DFT results

BiHgSrNa in F-43m by r²SCAN → computed band gap 0.68 eV
MoPt2 in Immm by r²SCAN → computed band gap 0.00 eV
Bi2In4NiCuPd2 in P3m1, 2 + 2 superlattice by HSE → computed band gap 0.00 eV
Co4Ir in C2/m by GGA-PBEsol → computed band gap 0.00 eV
Sr2BaTeSeS in P1, 1 + 1 superlattice by HSE → computed band gap 2.72 eV
In2CaSrBaSb4 in Cm, 1 + 1 superlattice by HSE → computed band gap 0.00 eV
ordered ZnSe0.25Te0.75 in R3m by r²SCAN → computed band gap 1.19 eV
tetragonal BiOBr in P4/nmm by HSEsol → computed band gap 2.96 eV; vs experiment: optical gap 2.63 eV (powder, undoped solvothermal microspheres)
Rh4La2Si4ON in P4/mmm, 1 + 1 superlattice by r²SCAN → computed band gap 0.00 eV
MgCa2Ba in P4mm by WC → computed band gap 0.00 eV
ordered Cs1.5Rb0.5KAs in P3m1 by HSE12s → computed band gap 0.52 eV
RhCaGeN in P4/nmm by GGA-PBEsol → computed band gap 0.00 eV
Ga2Al2N2PAs in Cm, 2 + 2 superlattice by HSE → computed band gap 0.00 eV
Ni4MoV in Pmmm, 1 + 1 superlattice by HSE12s → computed band gap 0.00 eV
KTiO3 in C2/m by B3PW91 → computed band gap 3.63 eV
PtCoRuNb in Pmmm by HSE → computed band gap 0.00 eV
ZnSnGePBi in P1 by r²SCAN → computed band gap 0.00 eV
Ga2NiCo in P4/mmm, 4 + 4 superlattice by mBEEF → computed band gap 0.00 eV
Cu2LaCaSi4 in Amm2 by HISS → computed band gap 0.00 eV
GaAgSeS in Pmm2, 3 + 3 superlattice by B3LYP → computed band gap 1.45 eV; vs experiment: GaAgSeS (alloy, I-42d): band gap 2.33 eV (nanostructure, UV-vis absorption edge extrapolation)
Ga3Rh2Mg2 in C2/m by GGA-PBEsol → computed band gap 0.00 eV
SrH2S2, two-dimensional crystal by DFT-LDA → computed band gap 3.74 eV
ordered K0.5Na0.5InAs in Cm, 1 + 1 superlattice by HSE → computed band gap 0.71 eV
PtCo3 in P4/mmm by PBEsol+DMFT → computed band gap 0.00 eV
RuIrO4 in P2_1, 2 + 2 superlattice by GGA-PBEsol → computed band gap 0.00 eV
ordered Zr2Se0.5S0.5 in C2/m by HSE12s → computed band gap 0.00 eV
lithium niobite (LiNbO2) by HSE → computed band gap 2.47 eV
ZnPbSe2, two-dimensional crystal, two layers, turned 180°, Se over a hollow by mBEEF → computed band gap 0.00 eV
ordered Sc0.5In0.5N in Cmmm, 1 + 1 superlattice by GW (G0W0@HSE06) → computed band gap 2.64 eV
MgAsP in I2_12_12_1, 1 + 1 superlattice by HSEsol → computed band gap 1.67 eV
ordered Mo0.25W0.75 in Immm by PBEsol+DMFT → computed band gap 0.00 eV
CoLa in P6_3/mmc by HSE → computed band gap 0.00 eV